DFT results

PBE+U run on Ho3Mn2O7 (Cmcm) (remark: 4f levels left out) finished: calculated lowest unoccupied minus highest occupied band energy on the Brillouin-zone sampling grid (can exceed the band gap, 0 if smaller than 0.1 eV) = 0.00 eV
PET-OMat-S (machine-learned potential) run on Nb2MoWS8, 2D slab, in-plane εxx = εyy = -0.5% finished: elastic strain energy = 0.716 meV/atom, mean in-plane 2D stress (positive = tensile) = -0.748 N/m
PBEsol run on CrTaNb4N6 (P3m1), in the TiTaNb4N6 lattice finished: net spin moment = 0.05 Bohr magnetons per atom
MACE-MPA-0 (machine-learned potential) run on In4As3P (P-43m) finished: Vickers hardness HV from an empirical formula = 3.401 GPa, longitudinal wave velocity of the polycrystalline aggregate = 4.110 km/s, polycrystalline transverse sound velocity = 2.093 km/s, ΘD (elastic) = 227.6 K
r2SCAN+D3(BJ) run on AlBN2 (P-6m2) finished: atomic volume = 12.3 A^3/atom
Tersoff (force field) run on R8 Ge, +2% (0001) biaxial strain finished: atomic volume = 22.2 A^3/atom [measured: unstrained Ge (Fd-3m): volume 22.64 Å³/atom (298 K, diffraction)]
rev-vdW-DF2 run on InBNAs (Cm) (remark: doubtful: it includes the strain energy of another functional's geometry) finished: formation energy from the elements = 0.37 eV atom⁻¹
LDA run on Sn2Cd2Se3Te (P4/mmm) finished: B0 = 63 GPa
LDA run on MgZnO2 (P4/mmm), +0.75% biaxial strain in the (001) plane finished: elastic strain energy = 1.015 meV/atom, mean in-plane stress σ∥ (positive = tensile) = 2.225 GPa
AM05 run on CsPbCl3 (R3m), (0001)-plane biaxial strain: +1%, cell clamped out of plane finished: calculated energy gap = 1.97 eV
r2SCAN+SOC run on Au2PdSn3 (P-3m1) (remark: doubtful: it includes the strain energy of another functional's geometry) finished: formation energy from the elements = -0.26 eV atom⁻¹
PBE run on Ge5HfN8 (Pm) finished: B0 = 152 GPa